DFT results

We ran DFT-PBEsol on SrGeP<sub>2</sub> [I-42d] and found that its elastic constant C13 is 32.39 GPa, its elastic constant C33 is 48.51 GPa, its elastic constant C44 is 15.85 GPa, its Poisson's ratio (Hill average) is 0.360, its longitudinal speed of sound in a polycrystal is 4.330 km/s and its transverse speed of sound in a polycrystal is 2.023 km/s.

We ran r²SCAN+rVV10 on TiNBr [R-3m] and found that its volume is 16.1 Å³/atom. In experiments on TiNBr (Pmmn), the volume is 18.26 Å³/atom (diffraction).

When Li2HgGeS2Te2 [C2] is calculated with DFT-HSE06 (remark: doubtful), the hole mass (harmonic mean over directions) is 0.449 m_e.

When Zn<sub>2</sub>STe [R3m] is calculated with DFT-HSE06, the lattice constant a is 4.098 Å, the lattice constant c is 40.16 Å, the density is 4.955 g/cm³, the mean distance to the nearest neighbour is 2.449 Å, the shortest distance from S to its first shell of neighbours is 2.338 Å and the longest distance from S to its first shell of neighbours is 2.457 Å.

We ran DFT (LDA) on RhCuAl<sub>6</sub> [Fm-3m] and found that its calculated band gap is 0.00 eV.

We ran DFT-HSE06 on Ca4SeSF4 [C2/m] and found that its calculated band gap is 4.21 eV.

When Ag<sub>2</sub>ZnI<sub>4</sub> [I-4] is calculated with PBEsol+D3(BJ), the energy of formation is -0.62 eV/atom.

When Cd<sub>2</sub>SnO<sub>4</sub> [Pbam] ((100)-plane biaxial strain: +2.4%) is calculated with DFT-HSE06, the longest distance from Cd to its first shell of neighbours is 2.562 Å and the strain normal to the (100) plane is -1.865 %.

We ran DFT-r2SCAN on PtNi<sub>5</sub> [P-6m2] and found that its density is 11.58 g/cm³, its mean distance to the nearest neighbour is 2.459 Å, its lattice constant a is 2.577 Å, its lattice constant c is 12.18 Å and its mean distance from the Pt site to its 12 nearest neighbours is 2.627 Å.

We ran DFT-HSE06 on Ba<sub>2</sub>CdB<sub>2</sub>O<sub>6</sub> [C2/m] and found that its volume is 13.7 Å³/atom.

We ran rMS-RPBEl on TaZn<sub>3</sub> [P-6m2] (in the unit cell of TaAu<sub>3</sub>) and found that its density of states within about 0.2 eV of the Fermi level is 0.544 states/eV per atom and its mean Fermi velocity is 5.079 10⁵ m/s.

When SrCaBi<sub>3</sub> [C2/c] is calculated with DFT-HSE06, the calculated band gap is 0.00 eV.